BaMn3(PO4)3 (Imma): calculated and measured properties

Volume. Measurements give 12.76 Å³/atom (296 K, diffraction). Calculations give 12.82 Å³/atom with DFT (r2SCAN) and 12.9 Å³/atom with r²SCAN+U.